Computed values

Ta4GaC2P in P-6m2 / PBEsol / mean atomic volume 14 Å3/atom
In5P4As in Imm2 / PET-OMAD-S (machine-learned potential) / mean atomic volume 26 Å3/atom
HgMg5S3Se3 in P3m1 / r²SCAN+D3(BJ) / mean atomic volume 25 Å3/atom
Cs2SrMnI5Br in I4mm / MACE-MPA-0 (machine-learned potential) / mean atomic volume 45 Å3/atom
MgPdZn2 in I4/mmm / HSE06 / mean atomic volume 15 Å3/atom
NaYOsH6 in F-43m, at 8 GPa / r²SCAN / mean atomic volume 9 Å3/atom
Zr2Zn3In in Pmm2 / r²SCAN / mean atomic volume 18 Å3/atom
CsRbLi2S2 in P4mm / PET-MAD-S 1.6 (machine-learned potential) / mean atomic volume 25 Å3/atom
chalcopyrite MgGeAs2 / r²SCAN / mean atomic volume 25 Å3/atom
Al5As4Sb in I-4m2, -0.5% uniaxial strain along [001] / r²SCAN / mean atomic volume 24 Å3/atom
NiCu3In2 in P-3m1, -1.2% biaxial strain parallel to (10-10) / PBEsol / mean atomic volume 14 Å3/atom
Zr2MgAl in Pmmm / PBEsol / mean atomic volume 20 Å3/atom
VNi5 in F-43m / SevenNet-0 (machine-learned potential) / mean atomic volume 11 Å3/atom
Ru2Ga2Ge in P-3m1 / PBEsol / mean atomic volume 15 Å3/atom
AgCd2AlSe4 in I-42m / PET-MAD-S 1.6 (machine-learned potential) / mean atomic volume 27 Å3/atom
HfScTi2P2 in P4mm / GAM / mean atomic volume 16 Å3/atom
Cu2SiSe3 in Imm2 / PET-OMAD-S (machine-learned potential) / mean atomic volume 20 Å3/atom
Ca4H6BrCl in C2/m, +0.75% biaxial strain parallel to (010) / r²SCAN+D3(BJ) / mean atomic volume 14 Å3/atom
HfTaTi2N4 in Pmm2 / HSE06 / mean atomic volume 10 Å3/atom
La2InAl in P4/mmm / r²SCAN / mean atomic volume 29 Å3/atom
Zr2V3Cr in R-3m / MACE-MPA-0 (machine-learned potential) (remark: doubtful: it relaxed to a cell whose proportions differ from the given one's by over 8%) / mean atomic volume 16 Å3/atom
chalcopyrite AgGaSe2 in I-42d, under uniaxial strain of +2.4% in the [110] direction / PBEsol / mean atomic volume 24 Å3/atom [observed: unstrained AgGaSe2 (I-42d): volume 24.42 Å³/atom (diffraction)]
MgS in P63mc / r²SCAN / mean atomic volume 23 Å3/atom [observed: MgS (Fm-3m): volume 17.61 Å³/atom (diffraction)]
InPbS3 in P-31m / HSE06+D3(BJ) / mean atomic volume 27 Å3/atom